DFT results

r²SCAN predicts that hexagonal Cu2 Pt3 Y1 (space group P6/mmm) has a calculated band gap with spin-orbit coupling of 0.00 eV.
r²SCAN predicts that hexagonal Hf2 Sc6 Zr1 (space group P-6m2) has a calculated band gap with spin-orbit coupling of 0.00 eV.
r²SCAN predicts that cubic Au4 Sb1 Sn1 (space group F-43m) has a calculated band gap with spin-orbit coupling of 0.00 eV.
HSE gives orthorhombic Mg1 Sn1 Sr1 (space group Pnma) a calculated band gap with spin-orbit coupling of 0.00 eV.
HSE gives Ag6Te2Se (space group C2/m) a calculated band gap with spin-orbit coupling of 0.00 eV.
HSE gives monoclinic P4 Sn3 (space group C2/m) a calculated band gap with spin-orbit coupling of 0.00 eV.
HSE predicts that monoclinic Pt1 Se5 Y6 (space group C2/m) has a calculated band gap with spin-orbit coupling of 0.00 eV.
HSE predicts that tetragonal Ir1 N1 Pt1 Sr2 (space group P4/mmm) has a calculated band gap with spin-orbit coupling of 0.00 eV.
r²SCAN gives cubic Ba2 Pd1 Pt1 Sr6 (space group Fm-3m) a calculated band gap with spin-orbit coupling of 0.00 eV.
r²SCAN gives BaNi3Sb2 (space group C2/m) a calculated band gap with spin-orbit coupling of 0.00 eV.
r²SCAN gives hexagonal Ge4 Hf1 Ni6 (space group P-6m2) a calculated band gap with spin-orbit coupling of 0.00 eV.
r²SCAN predicts that WAlB MAB phase has a calculated band gap with spin-orbit coupling of 0.00 eV.
r²SCAN gives monoclinic Ni2 Se1 Te1 (space group Cm) a calculated band gap with spin-orbit coupling of 0.00 eV.
r²SCAN gives cubic Ni6 Pb1 Y12 (space group Im-3) a calculated band gap with spin-orbit coupling of 0.00 eV.
r²SCAN predicts that LiTl2IrO6 (space group C2/m) has a calculated band gap with spin-orbit coupling of 0.00 eV.
r²SCAN predicts that tetragonal Mg1 Mo1 Sn4 (space group I4/mcm) has a calculated band gap with spin-orbit coupling of 0.00 eV.
r²SCAN predicts that hexagonal Ge3 Sc10 Te3 (space group P-62m) has a calculated band gap with spin-orbit coupling of 0.00 eV.
r²SCAN gives ThAsS (space group P4/nmm) a calculated band gap with spin-orbit coupling of 0.00 eV.
r2SCAN+U+rVV10 predicts that Ni2RhI6 (space group C2/m) has a calculated band gap with spin-orbit coupling of 0.00 eV.
r²SCAN predicts that hexagonal B6 Ta1 V2 (space group P6/mmm) has a calculated band gap with spin-orbit coupling of 0.00 eV.
r2SCAN+rVV10 gives orthorhombic Se1 Sn1 Te2 (space group Cmcm) a calculated band gap with spin-orbit coupling of 0.00 eV.
r2SCAN+rVV10 predicts that monoclinic Ba3 Bi2 Mg2 Sb2 (space group C2/m) has a calculated band gap with spin-orbit coupling of 0.00 eV.
HSE predicts that monoclinic H1 Mg1 Sb1 (space group P2/m) has a calculated band gap with spin-orbit coupling of 0.00 eV.
r²SCAN predicts that hexagonal Sb1 Sc6 Sn2 (space group P-62m) has a calculated band gap with spin-orbit coupling of 0.00 eV.
r²SCAN gives rhombohedral Au1 Ca1 Pd4 Sn2 (space group R-3m) a calculated band gap with spin-orbit coupling of 0.00 eV.
r2SCAN+rVV10 predicts that tetragonal La1 Ru1 Sb2 (space group P4/nmm) has a calculated band gap with spin-orbit coupling of 0.00 eV.
HSE gives triclinic Al2 B28 Zn1 (space group P1) a calculated band gap with spin-orbit coupling of 1.27 eV.
r²SCAN gives tetragonal Ga1 Hf1 Ir1 Rh1 (space group I-4m2) a calculated band gap with spin-orbit coupling of 0.00 eV.
r²SCAN predicts that monoclinic Hf1 K2 Pu1 S4 (space group P2/m) has a calculated band gap with spin-orbit coupling of 0.00 eV.
HSE predicts that tetragonal O2 Ta1 (space group I41/amd) has a calculated band gap with spin-orbit coupling of 0.00 eV. Measurements on O2 Ta1 (P42/mnm) find a band gap of 0.3 eV (film, spectroscopic ellipsometry).
HSE predicts that monoclinic B4 Mg10 O20 Sn1 Ti1 (space group C2/m) has a calculated band gap with spin-orbit coupling of 5.22 eV.
r²SCAN gives orthorhombic Ru3 W1 (space group Imm2) a calculated band gap with spin-orbit coupling of 0.00 eV.